First-principles data

SrMg2Au (Cmcm), (110) surface plane, film 4.1 angstroms in thickness by BEEF-vdW (remark: doubtful: it includes the strain energy of another functional's geometry) => surface formation energy 0.69 J m-2
Ta5Mn4Rh (P4/mmm), (110) surface plane, film 8.5 angstroms in thickness by HSE12s (remark: doubtful: it includes the strain energy of another functional's geometry) => surface formation energy 3.27 J m-2
ScCo6Ge6 (P6/mmm), (10-11) surface plane, film 3.8 angstroms in thickness by HISS => work function φ 4.69 eV
Pt4Pd5In4 (P-1), Pb_In center (site 2 of 2), 1 out of 8 by rMS-RPBEl => near-Fermi-level density of states (DOS, window half-width ≈ 0.4 eV) 0.465 states/eV per atom
tetragonal zircon BiVO4 (I4_1/amd) by hybrid DFT (HSE06) => theoretical widest gap in the density of states around E_F 3.714 eV, theoretical HOMO-LUMO energy gap ΔE_HL 3.714 eV
Ni3Si (I4/mmm) by HSE03 => near-Fermi-level density of states (DOS, window half-width ≈ 0.2 eV) 0.602 states/eV per atom
Y2OBr2 (C2/m), nanosheet, thickness 1 layer by r²SCAN+D3(BJ) => cleaving energy 0.23 J m-2
Sc4CN (P2/m), neutral V_N center, 24-site supercell by DFT (r2SCAN) => near-Fermi-level density of states (DOS, window half-width ≈ 0.4 eV) 0.781 states/eV per atom
MgMnBi2S4Cl2 (C2/m) by hybrid DFT (HSE06) (remark: not the ground state) => maximum local spin moment 4.549 Bohr magnetons
AgSe2NbO7 (Cmcm), Ga_Se center, 1 out of 8 by r²SCAN+rVV10 => theoretical widest gap in the density of states around E_F 1.468 eV, theoretical HOMO-LUMO energy gap ΔE_HL 0.314 eV [measured: undoped AgSe2NbO7 (Cmcm): band gap = 3.12 eV (powder, 295 K, diffuse reflectance)]
Pb2CdSn2S5 (R-3m), (11-20) surface plane, film 6.1 angstroms in thickness by DFT (r2SCAN) => EA 4.50 eV
NaCaP (F-43m), (110) surface, 9.5 Å film by optB88-vdW (remark: doubtful: it includes the strain energy of another functional's geometry) => surface formation energy 0.73 J m-2
Zn5IrPd10 (Immm) by DFT (r2SCAN) => volume per atom 14.5 A^3/atom
BaTlSb (P6_3mc) by hybrid DFT (HSE06) (remark: doubtful: it includes the strain energy of another functional's geometry) => enthalpy of formation -0.78 eV per atom
Rb3K2AgSb2 (R-3m) by MACE-MPA-0 (machine-learned potential) => compression modulus 16 GPa
InGaSe3 (C2/m), nanosheet, 2 layers thick by rVV10 => electron effective mass m* 0.14 m_e
Ti4CrGe3 (I4/mcm), (101) surface plane, film 8.8 angstroms in thickness by DFT (r2SCAN) => surface formation energy 1.99 J m-2
GaAlBAs3 (Imm2), (100) surface plane, film 11.3 angstroms in thickness by PET-OMAD-S (machine-learned potential) => surface formation energy 0.67 J m-2
SnPtO4, neutral V_O center (next to 2 Pt and 1 Sn) in a sheet, 36-site supercell by hybrid DFT (HSE06) => theoretical widest gap in the density of states around E_F 2.332 eV, theoretical HOMO-LUMO energy gap ΔE_HL 2.332 eV
Y3TaO7 (Cmcm), Mo_Ta center, 1 out of 4 by RS-DDH (remark: doubtful) => theoretical widest gap in the density of states around E_F 2.742 eV
WAlO4 (Cmmm) by DFT (r2SCAN) => near-Fermi-level density of states (DOS, window half-width ≈ 0.4 eV) 0.172 states/eV per atom
MoP (P6_3/mmc), (0001) biaxial strain, ε_∥ = +1% by optB88-vdW => near-Fermi-level density of states (DOS, window half-width ≈ 0.4 eV) 0.417 states/eV per atom
Cd2HgZn2S5 (Cm) by r²SCAN+D3(BJ)-ATM => volume per atom 22.7 A^3/atom
high-pressure clinoenstatite (MgSiO3), In_Mg center (site 1 of 2), 1 out of 12 by DFT (LDA) (remark: doubtful: it includes the strain energy of another functional's geometry) => energy of substitution 5.98 eV
Zr4Sn2CN (P-3m1), neutral Sn_Zr center (next to 3 C), 32-site supercell by DFT (r2SCAN) => near-Fermi-level density of states (DOS, window half-width ≈ 0.4 eV) 0.405 states/eV per atom
BaCu4As2 (R-3m), Si substituting for As, 1 in 8 by SevenNet-l3i5 (machine-learned potential) => energy of substitution 0.15 eV
ordered FeNi6Al0.5Ga0.5 (I4/mmm) by MACE-MPA-0 (machine-learned potential) => v_t (polycrystal) 3.285 km/s, Θ_D (elastic) 487.1 K
MgIr2In (P4/mmm), neutral Ir_Mg center, 32-site supercell by v2-sregTM => near-Fermi-level density of states (DOS, window half-width ≈ 0.4 eV) 0.396 states/eV per atom
ordered Mg0.75Hg0.25S (Pmn2_1), Ag_Mg center (site 2 of 2), 1 out of 12 by DFT (r2SCAN) => length of lattice vector a 8.181 Å, b-axis length 6.955 Å, unit cell dimension c 6.610 Å, mean dopant–neighbour distance over the 4 closest atoms 2.505 Å, ΔV_atom/V_atom 0.185 %
ordered Hf0.8Zr0.2S1.6Te0.4 (P3m1), neutral Zr_Hf center (site 4 of 4), 45-site supercell by DFT (r2SCAN) (remark: doubtful) => near-Fermi-level density of states (DOS, window half-width ≈ 0.4 eV) 0.210 states/eV per atom
Ti2SiAsTe2, neutral Si vacancy in a sheet, 24-atom cell, from the pure elements by BEEF-vdW (remark: doubtful: it includes the strain energy of another functional's geometry) => energy of formation 0.48 eV
KAgSiF6 (P312), neutral O_i center, 27-site supercell by hybrid DFT (HSE06) (remark: doubtful: the run may have ended in a false, metastable or unconverged electronic or spin state) => theoretical widest gap in the density of states around E_F 3.001 eV, theoretical HOMO-LUMO energy gap ΔE_HL 0.000 eV